PET-OMAD-S (machine-learned potential) gives AgCl₆Cs₂Rh in P3̄m1 a cell volume per atom of 28.4 Å³ per atom. HISS predicts that AgCoTe₄ in P2/m (pressurized to 1 GPa) has a cell volume per atom of 25.1 Å³ per atom. r2SCAN+SOC predicts that Br₃ClFr₄ in Pm3̄m has a cell volume per atom of 50.5 Å³ per atom. HSE06 hybrid DFT predicts that Cd₃STe₃Zn in R3m has a cell volume per atom of 31.1 Å³ per atom. OFR2 predicts that MoTa₃ in Immm has a cell volume per atom of 17.1 Å³ per atom. r2SCAN+D3(BJ) predicts that SnZrCl6 in R-3 has a cell volume per atom of 27.2 Å³ per atom. DFT (PBEsol) predicts that AgF₆GaSn in P312 has a cell volume per atom of 15.1 Å³ per atom. MACE-MPA-0 (machine-learned potential) predicts that NbAg2 in P6/mmm has a cell volume per atom of 17.7 Å³ per atom. HSE06 hybrid DFT gives MoTaW₂Zr₂ in Amm2 a cell volume per atom of 17.9 Å³ per atom. r2SCAN+SOC gives MgTi₂Zr₃ in P4/mmm a cell volume per atom of 21.3 Å³ per atom. OFR2 gives AlCaNi₄ in F4̄3m a cell volume per atom of 13.2 Å³ per atom. HSE06 hybrid DFT predicts that AgF₂ in P2₁/c (under biaxial strain of +0.5% in the (001) plane) has a cell volume per atom of 15.7 Å³ per atom. Experiment gives unstrained AgF2 (Pbca) a volume of 13.80 Å³/atom (diffraction). r2SCAN meta-GGA gives Cu₂FeInSe₄ in I4̄2m a cell volume per atom of 22.9 Å³ per atom. DFT-LDA gives CsLiNaSb in R3m a cell volume per atom of 35.1 Å³ per atom. r2SCAN meta-GGA predicts that V3CrB2 in Fmm2 has a cell volume per atom of 10.1 Å³ per atom. r2SCAN meta-GGA predicts that N₂Zn in C2/m has a cell volume per atom of 14.0 Å³ per atom.